How well do first-principles methods describe pyrochroite Mn(OH)2 (P-3m1)?

Curie-Weiss temperature. Calculations give -16 K with r2SCAN+U+rVV10. Measurements give -56 K and -28 K (trigonal).

Bulk modulus. Calculations give 58 GPa with r2SCAN+U+rVV10, 50 GPa with r2SCAN meta-GGA, 50 GPa with r2SCAN+U and 58 GPa with r2SCAN+rVV10. Experiment gives 41 GPa (powder, neutron diffraction under pressure) and 37 GPa (CdI2-type layered hydroxide, high-pressure powder XRD).

Highest zone-center phonon (calculated without LO-TO splitting). Calculations give 3759 cm⁻¹ with r2SCAN+U+rVV10. Experiment gives 3625 cm⁻¹ (powder, 295 K, infrared absorption).